Calculated properties

Calculations on VCrLiCl6 (space group R3, No. 146) with r2SCAN+rVV10 yield a max. atomic moment of 2.84 Bohr magnetons, a volume magnetization μ_0M of 0.37 T and a magnetic energy difference ΔE = E_other − E_FM (lowest-energy other order) of 1 meV per magnetic atom.
With G₀W₀@r2SCAN, we obtain for TiSr2GeO6 (space group Fm-3m, No. 225) a minimum direct gap from r²SCAN-based G₀W₀ of 4.84 eV and an E_g,dir − E_g (G0W0 on r2SCAN) of 0.00 eV.
With r²SCAN, we obtain for Na9W2N7 (space group R3) a ρ_calc of 3.64 g/cm^3, a decomposition energy (negative if stable) of 128 meV atom⁻¹ and an E_coh per atom of 3.66 eV/atom.
Calculations on Y4ScNi2Bi (space group I4/mcm) with PBE yield an average volume per atom of 24.6 Å³ per atom.
Experimentally, KCoO2 (P4/nmm) has a density of 3.65 g/cm³ (tetragonal, powder, directly measured, not X-ray density). Calculations on KCoO2 (space group P4/nmm) with HSE06 yield a calculated lowest direct bandgap of 3.24 eV and a ρ_calc of 3.75 g/cm^3.
With PBE, we obtain for GaMg2Li (space group Fm-3m, No. 225) a shear modulus of 22 GPa and a Young's modulus of elasticity of 55 GPa.
With HSE06, we obtain for CaFrI3 (space group Cmcm, No. 63) a calculated band-gap energy of 4.50 eV.
Measurements on AgTlTe2 (I-4m2) find a volume of 29.23 Å³/atom (diffraction). With r2SCAN+rVV10, we obtain for AgTlTe2 (space group P4/nmm, No. 129) an average volume per atom of 29.4 Å³ per atom.